1. tetragonal TaSn₂ScO₆ (space group P4/mmm): hybrid DFT (HSE06) calculated band-gap energy 2.44 eV
2. orthorhombic RuMo₃Nb₄ (space group Pmmm), (001) biaxial strain, ε = -1%: PET-OMat-S (machine-learned potential) mean atomic volume 16.6 Å^3/atom
3. orthorhombic Ir₅Lu₂B₄ (space group Fmmm): hybrid DFT (HSE06) mean atomic volume 13.4 Å^3/atom
4. monoclinic CuInCs₄As₂ (space group C2/m): DFT (PBEsol) density of states N(E) averaged over approximately EF ± 0.2 eV 0.725 states/eV per atom
5. tetragonal In₂Zr₆N (space group P4/mmm), under uniaxial strain of -0.5% in the [110] direction: PET-OMat-S (machine-learned potential) strain energy per atom 0.172 meV per atom, uniaxial stress (tension positive) -0.584 GPa
6. trigonal CrW₂Se₄Te₂ (space group P3m1): BEEF-vdW calculated min. direct gap 0.661 eV
7. trigonal Pt₅S₈Se₂ (space group P3̄m1), 2 GPa: r²SCAN+D3(BJ) (remark: doubtful: the gap is so narrow that the bands may be crossed or inverted) calculated band-gap energy 0.11 eV
8. orthorhombic AlCuPt₂ (space group Pmmm): DFT (LDA) calculated band-gap energy 0.00 eV
9. monoclinic GeSi₇ (space group Cm), (010) biaxial strain, ε = +1.6%: HSE06@PBE calculated band-gap energy 0.99 eV
10. monoclinic TlAl₇Ir₂Ba₂ (space group P2/m): MACE-MPA-0 (machine-learned potential) (remark: without LO-TO splitting) highest-frequency Γ mode without LO–TO splitting 414 cm⁻¹
11. orthorhombic FeLuGe₂ (space group Cmcm): DFT (r2SCAN) lattice parameter a 4.051 Å, b lattice parameter 16.80 Å, lattice parameter c 4.034 Å, theoretical density 9.097 g/cm³, avg. NN distance rNN 2.468 Å, distance from lutetium to the closest atom in its first coordination shell 3.058 Å
12. rock-salt sodium fluoride (space group Fm3̄m), (001)-plane biaxial strain: +1.6%, cell clamped out of plane: DFT (PBEsol) (remark: without LO-TO splitting) highest-frequency Γ mode without LO–TO splitting 249 cm⁻¹; vs measured: unstrained NaF (Fm-3m): highest zone-centre phonon 250.5 cm⁻¹
13. monoclinic BaAsTe₂F (space group C2/m): HSE06+D3(BJ) E_f -1.57 eV/atom
14. cubic Na₂CsP (space group Fm3̄m): OFR2 mean atomic volume 26.3 Å^3/atom
15. orthorhombic NiPdCo₂Fe₄ (space group Amm2): DFT (PBEsol) density of states N(E) averaged over approximately EF ± 0.2 eV 0.977 states/eV per atom, spin polarization near the Fermi level -65.37 %, largest atomic spin magnetic moment 2.733 μB
16. rutile tin dioxide (space group P4₂/mnm): DFT (PBEsol) Debye characteristic temperature from elastic data 517.6 K; vs measured: Debye temperature 563 K (rutile)
17. cubic YbCsF₃ (space group Pm3̄m): r²SCAN+rVV10 E_f -4.07 eV/atom
18. C14H24Ge2 (space group C2/m): rVV10 (remark: doubtful) direction-averaged hole mass mh (harmonic mean) 2.605 m₀
19. monoclinic Ti₂MgN (space group C2/m): MS0 mean atomic volume 14.6 Å^3/atom
20. Ta2Mo8AlNi (space group P-1): HISS+SOC density of states N(E) averaged over approximately EF ± 0.4 eV 0.575 states/eV per atom
21. orthorhombic TaLaN₂O (space group Fmmm), under uniaxial strain of -3% in the [100] direction: DFT (PBEsol) (remark: doubtful) CBM effective mass 0.21 m₀
22. monoclinic tin(IV) bromide (space group C2/c), 8 GPa: SCAN0 calculated min. direct gap 4.104 eV
23. tetragonal CuCoTi₂ (space group P4/mmm): EAM (force field) bulk modulus 121 GPa
24. Fe3GaIn2 (space group P4/mmm): DFT (PBEsol) (remark: doubtful) density of states N(E) averaged over approximately EF ± 0.2 eV 1.078 states/eV per atom, spin polarization near the Fermi level -61.78 %, MAE per atom (> 0 for easy axis) -0.041 meV per atom, magneto-crystalline anisotropy energy (MAE) per volume (positive values favour an easy axis) -0.454 MJ/m³